Computed values

| crystal | symmetry | system | theory | remark | result | measured |
|---|---|---|---|---|---|---|
| cubic IrV7 | Im-3m | - | PET-OMAD-S (machine-learned potential) | without LO-TO splitting | top optical phonon 302 cm⁻¹ | - |
| Pt2Ir3Al5 | P4/mmm | - | r2SCAN | - | density 13.19 g/cm³; mean distance to the nearest neighbour 2.611 Å; lattice constant a 2.901 Å; lattice constant c 16.48 Å; mean distance from the Ir site to its first shell of neighbours 2.737 Å | - |
| hexagonal AlHf4C2Se | P-6m2 | - | PET-MAD-S 1.6 (machine-learned potential) | - | volume 16.1 Å³ per atom | - |
| rhombohedral Ta2Mg2SrO8 | R3m | - | HSE06 | - | energy of formation -2.72 eV per atom | - |
| CuCoNiSn2 | P3m1 | - | MACE-MPA-0 (machine-learned potential) | - | elastic constant C44 38.04 GPa; Poisson's ratio (Hill average) 0.342; longitudinal speed of sound in a polycrystal 4.339 km/s; transverse speed of sound in a polycrystal 2.125 km/s; elastic Debye temperature 281.7 K | - |
| Ti4C2TeSe | P-6m2 | - | SevenNet-l3i5 (machine-learned potential) | - | bulk modulus 139 GPa | - |
| orthorhombic WAs | Pnma | lattice fixed to that of WP | mBEEF | - | density of states within about 0.2 eV of the Fermi level 0.344 states/eV per atom | - |
| L10 MnPt | - | under biaxial strain of +2% in the (100) plane | r2SCAN | doubtful: the run may have ended in a false, metastable or unconverged electronic or spin state | density of states within about 0.4 eV of the Fermi level 0.349 states/eV per atom | - |
| rhombohedral Sn3Ge3Pb2 | R3m | - | PBEsol | - | energy of formation 0.15 eV per atom | - |
| tetragonal Au2Ni6La4SiGe7 | I-42m | - | SevenNet-0 (machine-learned potential) | - | elastic constant C44 33.82 GPa; Poisson's ratio (Hill average) 0.379; longitudinal speed of sound in a polycrystal 4.192 km/s; transverse speed of sound in a polycrystal 1.849 km/s; elastic Debye temperature 236.7 K | - |
| Zn3SnO | Pm-3m | - | RPA@r2SCAN | doubtful: it includes the strain energy of another functional's geometry | energy of formation -0.24 eV per atom | - |
| orthorhombic Ga2STe2 | Imm2 | - | HSE06 | doubtful: two programs disagree under PBEsol | shortest distance from Ga to its first shell of neighbours 2.227 Å; longest distance from Ga to its first shell of neighbours 2.227 Å | - |
| triclinic C20H10N2 | P-1 | - | HSE06+D3 | - | computed band gap 1.59 eV | - |
| monoclinic SnHgCu2S3Se | Cm | - | PBEsol | - | volume 21.7 Å³ per atom | - |
| zircon-type lutetium orthovanadate | - | under biaxial strain of -3% in the (001) plane | PBEsol | - | volume 12.2 Å³ per atom | unstrained LuVO4 (I41/amd): volume 12.80 Å³/atom (298 K, diffraction) |
| BaCuMnSe3 | P21/m | - | PBEsol | - | volume 22.6 Å³ per atom | - |
| Mn4PtPdNi2 | Cmmm | at 10 GPa | PET-OMat-S (machine-learned potential) | - | volume 11.6 Å³ per atom | - |
| trigonal In4NP2As | P3m1 | - | r2SCAN | - | volume 23.7 Å³ per atom | - |
| monoclinic ZnSn2PbS4 | P2/m | - | r2SCAN | - | energy of formation -0.45 eV per atom | - |
| tetragonal WV2ZrN2 | P4mm | - | HSE06 | - | computed band gap 0.00 eV | - |
| orthorhombic RhNi3Nb4 | Pmmm | - | PBEsol | - | bulk modulus 218 GPa | - |
| trigonal Sn6Cu4AuCo | P-3m1 | under an applied pressure of 5 GPa | TM | - | density of states within about 0.4 eV of the Fermi level 0.403 states/eV per atom | - |
| triclinic Ag6Au2Mn | P-1 | - | HSE06 | - | net moment 0.51 μB per atom | - |
| orthorhombic Ti3WO8 | Immm | - | r2SCAN | - | volume 10.7 Å³ per atom | - |
| cubic Zn3MgSe4 | P-43m | lattice fixed to that of MgZn3Po4 | PBEsol | - | hole mass (harmonic mean over directions) 0.139 m_e; elastic constant C11 27.95 GPa; elastic constant C12 -3.09 GPa; elastic constant C44 -1.80 GPa | - |
| trigonal Al6Se5S | P3m1 | under an applied pressure of 0.5 GPa | PBEsol+D3(BJ) | - | hole mass (harmonic mean over directions) 0.490 m_e | - |
| RuPt2AgAl4 | R-3m | - | r2SCAN | - | density of states within about 0.2 eV of the Fermi level 0.148 states/eV per atom | - |
| monoclinic Co2CrSe4 | C2/m | - | r2SCAN | - | density of states within about 0.2 eV of the Fermi level 0.233 states/eV per atom; spin polarisation near the Fermi level 90.80 %; largest spin moment on one atom 3.294 μB | - |
| orthorhombic Cr3BaO4 | Cmmm | lattice fixed to that of BaMn3O4 | r2SCAN | - | net moment 1.48 μB per atom | - |
| cubic TiSnF6 | Fm-3m | - | r2SCAN+SOC | - | computed band gap 2.73 eV | - |
| CaEuMg4Cu4 | P-1 | - | PET-OMat-S (machine-learned potential) | - | bulk modulus 42 GPa | - |
| orthorhombic VWZr2S8 | Pmm2 | - | HSE06+D3(BJ) | - | largest spin moment on one atom 1.124 μB | - |